1. ordered CuMg1.5Zn0.5O3 (C2/m): DFT (r2SCAN) volume 9.6 Å³/atom
2. Ce2Co3P2N2 (Cmcm): r2SCAN+rVV10 volume 13.3 Å³/atom
3. Ba5GeN2 (Pnma): DFT (r2SCAN) volume 30.8 Å³/atom
4. Fe7RuO12 (R3): r2SCAN+U volume 10.2 Å³/atom
5. K2Ti5Se8 (P2/m): DFT (r2SCAN) volume 22.2 Å³/atom
6. PdSnS3 (Pbam): r2SCAN+rVV10 volume 23.9 Å³/atom
7. AlF3 (P42/m): DFT (r2SCAN) volume 11.1 Å³/atom; vs observed: AlF3 (R-3c): volume 10.90 Å³/atom (diffraction)
8. Cr4CH3 (Pm-3m): OFR2 volume 7.3 Å³/atom
9. FeTe (I-4m2): r2SCAN+rVV10 volume 27.6 Å³/atom; vs observed: FeTe (P63/mmc): volume 17.67 Å³/atom (diffraction)
10. Cr2MnGe (P4/mmm): DFT (r2SCAN) volume 14.5 Å³/atom
11. spinel Dy2MgS4: DFT (r2SCAN) volume 24.6 Å³/atom
12. MgWAg2 (Pmma): DFT (r2SCAN) volume 17.1 Å³/atom
13. FeScSe3 (P3m1): r2SCAN+rVV10 volume 24.1 Å³/atom
14. NbAl2C3 (R3m): r2SCAN+rVV10 volume 11.3 Å³/atom
15. hexagonal Gd2O3 (P-3m1): DFT (r2SCAN) volume 14.2 Å³/atom; vs observed: Gd2O3 (Ia-3): volume 15.70 Å³/atom (diffraction)
16. ZnGa2TiO6 (P1): DFT (r2SCAN) volume 10.7 Å³/atom